DFT results

Experimentally, NaBr (Fm-3m) has an electron affinity of 0.4 eV (experimental parameter quoted from the review by Poole et al.).
Task: estimate the HSE result for the (110) surface of rock-salt NaBr (Fm-3m) (8.5 Å film).
Answer: electron affinity 2.1 eV

Task: estimate the PBE+D3(BJ) result for the (11-20) surface of ZnHgTe2 (R3m) (4.5 Å film).
Answer: electron affinity 3.6 eV

Task: estimate the PBE0@PBE result for the (010) surface of CdHgZnS3 (Imm2) (7.9 Å film).
Answer: electron affinity 3.7 eV

Task: estimate the r2SCAN+D3(BJ) result for an atomically thin sheet of InGaSe2 (P3m1) (1 layer) (remark: doubtful).
Answer: electron affinity 4.1 eV